We ran PET-OMAD-S (machine-learned potential) on Li6PBi (No. 187) (biaxially strained by +1.5% in the (0001) plane, cell otherwise fixed) (remark: without LO-TO splitting) and found that its highest zone-center phonon is 476 cm-1.
We ran GFN1-xTB (tight binding) on zinc-blende GaN (F-43m) (remark: without LO-TO splitting) and found that its highest zone-center phonon is 409 cm-1. When GaN (F-43m) is measured, the highest zone-centre phonon is 552 cm⁻¹.
We ran GGA-PBEsol on cubic scandium mononitride (biaxially strained by +2% in the (001) plane, cell otherwise fixed) (remark: without LO-TO splitting) and found that its highest zone-center phonon is 314 cm-1. Measurements on ScN (Fm-3m) find a highest zone-centre phonon of 340.7 cm⁻¹ (film, spectroscopic ellipsometry).
We ran GGA-PBE on TlInP2 (No. 160) (biaxially strained by +2% in the (11-20) plane, cell otherwise fixed) (remark: without LO-TO splitting) and found that its highest zone-center phonon is 280 cm-1.
We ran Tersoff (force field) on hexagonal-diamond Ge (P63/mmc) (-2.25% uniaxial strain along [11-20], other dimensions held) (remark: without LO-TO splitting) and found that its highest zone-center phonon is 346 cm-1. When unstrained Ge (4-layer polytype, P63/mmc) is measured, the highest zone-centre phonon is 299 cm⁻¹ (powder, Raman).
We ran GGA-PBEsol on ordered Ga0.75Al0.25N (No. 215) ((001) biaxial strain, ε = -2%) (remark: without LO-TO splitting) and found that its highest zone-center phonon is 711 cm-1.
When CuAu-ordered In0.5Ga0.5Sb (No. 115) ((001) biaxial strain, ε = +1%) is calculated with CHGNet 0.3.0 (machine-learned potential) (remark: without LO-TO splitting), the highest zone-center phonon is 123 cm-1.
We ran PET-OMat-S (machine-learned potential) on HgCd2SeTe2 (No. 119) (constrained to the HgZn2SeTe2 lattice) (remark: without LO-TO splitting) and found that its highest zone-center phonon is 204 cm-1.
When ordered Ga0.5Al0.5As0.5Sb0.5 (No. 156) (+1.2% axial strain in the [1-100] direction) is calculated with GGA-PBE (remark: without LO-TO splitting), the highest zone-center phonon is 342 cm-1.
We ran MACE-MPA-0 (machine-learned potential) on CdGa2Bi2 (Cmmm) (remark: without LO-TO splitting) and found that its highest zone-center phonon is 141 cm-1.
We ran rVV10 on Ca2TiSnO6 (P4mm) (remark: without LO-TO splitting) and found that its highest zone-center phonon is 806 cm-1.
We ran r2SCAN+D3(BJ) on wurtzite aluminum nitride (remark: without LO-TO splitting) and found that its highest zone-center phonon is 747 cm-1. In the lab, AlN (F-43m) shows a highest zone-centre phonon of 646 cm⁻¹ (film, infrared spectroscopic ellipsometry).
When ordered Al0.5In0.5N (No. 166) (+2.25% uniaxial deformation along [0001], cell otherwise fixed) is calculated with DFT-LDA (remark: without LO-TO splitting), the highest zone-center phonon is 599 cm-1.
When cuprite (dicopper oxide) (-1.5% axial strain in the [111] direction) is calculated with GGA-PBE (remark: without LO-TO splitting), the highest zone-center phonon is 613 cm-1. As measured, unstrained Cu2O (cuprite, Pn-3m) has a highest zone-centre phonon of 605 cm⁻¹ (single crystal, infrared reflectance with Kramers-Kronig transformation).
We ran PET-OMat-S (machine-learned potential) on AgCu4CoSn2 (No. 160) (remark: without LO-TO splitting) and found that its highest zone-center phonon is 196 cm-1.
We ran MACE-MPA-0 (machine-learned potential) on a sheet of BiTeI (bismuth telluride iodide) (+2% in-plane biaxial strain) (remark: without LO-TO splitting) and found that its highest zone-center phonon is 146 cm-1.
When ZrIr4Zn (F-43m) is calculated with SevenNet-l3i5 (machine-learned potential) (remark: without LO-TO splitting), the highest zone-center phonon is 238 cm-1.
When fluorite calcium fluoride is calculated with GGA-PBE (remark: doubtful; without LO-TO splitting), the highest zone-center phonon is 305 cm-1. Measurements on it find a highest zone-centre phonon of 320 cm⁻¹ (fluorite, Raman spectroscopy).
We ran MACE-MPA-0 (machine-learned potential) on Li6CdIn5 (No. 156) (remark: without LO-TO splitting) and found that its highest zone-center phonon is 294 cm-1.
We ran r²SCAN on ordered GeS0.5Se1.5 (No. 5) (+1.6% uniaxial deformation along [001], cell otherwise fixed) (remark: without LO-TO splitting) and found that its highest zone-center phonon is 361 cm-1.
We ran MACE-MPA-0 (machine-learned potential) on ordered In0.5Ga0.5N (No. 156) (-0.5% axial strain in the [11-20] direction) (remark: without LO-TO splitting) and found that its highest zone-center phonon is 635 cm-1.
We ran PET-OMat-S (machine-learned potential) on KEuPd5Zn5 (No. 35) (remark: without LO-TO splitting) and found that its highest zone-center phonon is 247 cm-1.
When cubic zinc(II) sulfide (biaxially strained by +3% in the (001) plane, cell otherwise fixed) is calculated with BLYP (remark: without LO-TO splitting), the highest zone-center phonon is 217 cm-1. Experimentally, unstrained ZnS (F-43m) has a highest zone-centre phonon of 276.9 cm⁻¹ (inelastic neutron scattering at room temperature).
When SnSiO4 (Fmmm) is calculated with rigid-ion Morse (force field) (remark: without LO-TO splitting), the highest zone-center phonon is 1006 cm-1.